Calculated properties

Q: What does HSE06 give for AcLaN₂ (Pna2₁)?
A: The calculated band gap is 1.45 eV.

Q: What does r²SCAN give for the (001) facet of Al₅Re₃Sm₄ (P2₁)?
A: The vacuum work function is 3.65 eV.

Task: estimate the r²SCAN+rVV10 result for Mg₅TeSe₂S₂ (I-4m2).
Answer: bulk modulus B 51 GPa

Task: estimate the r²SCAN result for Co₃As (Fm-3m).
Answer: mass per unit volume 9.09 g/cm^3, energy relative to competing phases 171 meV/atom, cohesive energy per atom 4.19 eV per atom and DOS(E_F) 0.50 per eV per atom

Q: What does r²SCAN give for the (11-24) facet of NiAs-type BaO?
A: The E_vac − E_VBM is 3.13 eV.
Measurements on BaO (Fm-3m) find an ionisation energy of 5 eV (photoemission threshold).

Task: estimate the r²SCAN+rVV10 result for Ga₁₂Cs₆Ge₁₃Si₄Sb₅ (F-43m).
Answer: bulk modulus B 52 GPa

Q: What does a fit to the RPA's screening (on r²SCAN's bands) give for Ca2WTeO8 (P2/c)?
A: The range-separation parameter μ is 1.39 Å⁻¹.

Q: What does r²SCAN+rVV10 give for KCs₃Ge₁₁Si₁₂ (Pm-3n)?
A: The formation energy per atom is -0.04 eV per atom.

Q: What does r²SCAN give for BaF₂ (P4/nmm)?
A: The cell volume per atom is 18.1 Å^3/atom.
When BaF2 (Fm-3m) is measured, the volume is 19.86 Å³/atom (diffraction).

Task: estimate the r²SCAN+U result for Fe₅O₈ (C2/m).
Answer: net magnetic moment μ 0.31 μ_B/atom

Q: What does r²SCAN give for HfSc₂Ba₃O₈ (P4/mmm)?
A: The formation energy per atom is -3.49 eV per atom.

Task: estimate the r²SCAN result for FeReW₂B₃ (Cmcm) (remark: the magnetic order is undecided).
Answer: net magnetic moment μ 0.18 μ_B/atom

Q: What does r²SCAN give for the (001) facet of Al₂Ti (Immm)?
A: The vacuum work function is 3.76 eV.

Q: What does r²SCAN give for an Oᵢ center in Nb₃Si₂ (P4/mbm)?
A: The binding energy (BE) of one additional O atom is 2.04 eV, the relaxation volume of one O interstitial is 7.1 Å^3 and the net cell magnetic moment change ΔM for one added O atom is 0.00 μ_B.

Q: What does PBEsol give for Na2Ti4O9 (C2/m)?
A: The G is 51 GPa and the Young's modulus E is 136 GPa.

Task: estimate the r²SCAN+D4 result for Te₄S₂O₁₃ (Pm).
Answer: mass per unit volume 4.51 g/cm^3 and energy relative to competing phases 46 meV/atom

Q: What does HSE06 give for K₂Se (Pnma)?
A: The cell volume per atom is 34.6 Å^3/atom.
In the lab, K2Se (Fm-3m) shows a volume of 37.69 Å³/atom (diffraction).

Task: estimate the r²SCAN result for AlMg₂Sr₂LiN₄ (P2₁/m).
Answer: formation energy per atom -0.99 eV per atom

Task: estimate the r²SCANh result for Mo₇OsIn₁₆O₄₈ (Cmmm).
Answer: formation energy per atom -1.82 eV per atom

Q: What does r²SCAN+rVV10 give for SnYLaBaOS (P4/nmm)?
A: The cell volume per atom is 27.0 Å^3/atom.

Task: estimate the RPBE result for ThSi2 (I41/amd).
Answer: adsorption energy of atomic carbon at the GGA-RPBE level 2.37 eV

Q: What does r²SCAN give for BeZrN2 (P3m1)?
A: The net magnetic moment μ is 0.00 μ_B/atom.

Q: What does r²SCAN+rVV10 give for YAgTe2 (P-421m)?
A: The formation energy per atom is -1.08 eV per atom.

Task: estimate the r²SCAN result for MoYLu₃La₂Sb₂ (P-6m2).
Answer: cell volume per atom 28.7 Å^3/atom

Q: What does r²SCAN+rVV10 give for the (101) facet of SnBa₂Se₃F₂ (Pnma)?
A: The surface energy per unit area is 0.57 J m-2.

Q: What does r²SCAN give for the (10-13) facet of Fe₃Mn₃Zr₄Si₂ (P-6m2)?
A: The surface energy per unit area is 2.16 J m-2.

Task: estimate the r²SCAN+rVV10 result for the (001) facet of TiIn₂HgS₆ (I4₁/amd).
Answer: E_vac − E_VBM 6.17 eV

Q: What does r²SCAN give for Hg₂Ta₃Ti₄B₁₂ (R-3m)?
A: The mass per unit volume is 9.73 g/cm^3, the energy relative to competing phases is 84 meV/atom, the cohesive energy per atom is 6.45 eV per atom and the DOS(E_F) is 0.25 per eV per atom.

Q: What does r²SCAN give for Sr₂BaO₃ (Immm)?
A: The electronic dielectric constant is 3.66, the minimum optical phonon frequency at q = 0 is 76 1/cm and the highest optical phonon frequency for q → 0 including the nonanalytic term is 455 1/cm.

Q: What does r²SCANh give for Pr₃CBr₅ (C2/m) (remark: 4f levels left out)?
A: The calculated minimum vertical gap between the valence and conduction bands is 2.98 eV and the calculated band gap in the presence of spin-orbit coupling is 2.83 eV.

Q: What does r²SCAN give for the (011) facet of HfB₄O₈ (Pnma)?
A: The surface energy per unit area is 0.79 J m-2.

Q: What does r²SCAN, with faces that a learned potential relaxed and DFT didn't give for ZnInGaO4 (P2/m)?
A: The E_f (5 nm NP, from slabs relaxed by MLIP, not DFT) is -1.793 eV per atom.